Computed values

rev-vdW-DF2 predicts that BiSb5Se9 in Cm, no. 8 has a volume of 27.5 Å³ per atom. r2SCAN predicts that Ba2Cu2CoO2Se2 in I4/mmm (remark: doubtful) has a volume of 18.5 Å³ per atom. MACE-MPA-0 (machine-learned potential) predicts that Co3AgCu3 in Cm, no. 8 has a volume of 12.5 Å³ per atom. MACE-MPA-0 (machine-learned potential) gives LaCuCoP2 in I-4m2, no. 119 (remark: doubtful: it relaxed to a cell whose proportions differ from the given one's by over 8%) a volume of 16.4 Å³ per atom. HSE06 gives Ga2S2Te in Cc a volume of 26.4 Å³ per atom. MACE-MPA-0 (machine-learned potential) gives Ru3Mo3Ni2 in P4mm, no. 99 a volume of 13.8 Å³ per atom. PET-MAD-S 1.6 (machine-learned potential) predicts that ordered Mg2Hf0.5Zr0.5Pb in P4/mmm, no. 123 has a volume of 22.2 Å³ per atom. PBEsol gives Nb4PdPt5 in Cmmm, no. 65 a volume of 15.6 Å³ per atom. PBEsol gives TiW8 in I4/mmm a volume of 15.6 Å³ per atom. r2SCAN predicts that Mo5Al3 in I4/mcm, no. 140 has a volume of 15.3 Å³ per atom. rVV10 gives ordered AtBr2.5Cl0.5 in Cm, no. 8 a volume of 34.5 Å³ per atom. PET-MAD-S 1.6 (machine-learned potential) gives V2Ga in Fmmm, no. 69 a volume of 13.7 Å³ per atom. r2SCAN predicts that SrNiAs2 in Cmcm, no. 63 has a volume of 20.0 Å³ per atom. PET-OMat-S (machine-learned potential) gives Ag4Al3 in C2/m, no. 12 a volume of 16.9 Å³ per atom. PET-MAD-S 1.6 (machine-learned potential) predicts that Zr3Pd2Al in P4/mmm, no. 123 (remark: doubtful: it relaxed to a cell whose proportions differ from the given one's by over 8%) has a volume of 18.6 Å³ per atom. MACE-MPA-0 (machine-learned potential) gives W5Ta2Mo2 in Immm, no. 71 a volume of 16.4 Å³ per atom. MACE-MPA-0 (machine-learned potential) predicts that B19 TiAu has a volume of 17.0 Å³ per atom. As measured, TiAu (Pm-3m) has a volume of 17.23 Å³/atom (diffraction). SG4 predicts that LiNbO3-type MgTiO3 in R3c, no. 161 has a volume of 10.1 Å³ per atom. As measured, MgTiO3 (R-3) has a volume of 10.25 Å³/atom (diffraction). PBEsol predicts that BaCoAuP in P4/nmm, no. 129 has a volume of 20.6 Å³ per atom. PBEsol gives Zr3N2 in R3m, no. 160 a volume of 14.2 Å³ per atom. PET-OMAD-S (machine-learned potential) predicts that SrYPt2P2 in P-3m1, no. 164 has a volume of 20.0 Å³ per atom. PET-OMAD-S (machine-learned potential) gives ordered Ga0.8Al0.2P0.2Sb0.8 in R3m, no. 160 a volume of 26.9 Å³ per atom. vdW-DF-cx gives C in Fd-3m, no. 227 a volume of 5.7 Å³ per atom. When it is measured, the volume is 5.67 Å³/atom (313 K, diffraction). r2SCAN predicts that ordered MoAs1.5P0.5 in P1, no. 1 has a volume of 16.5 Å³ per atom.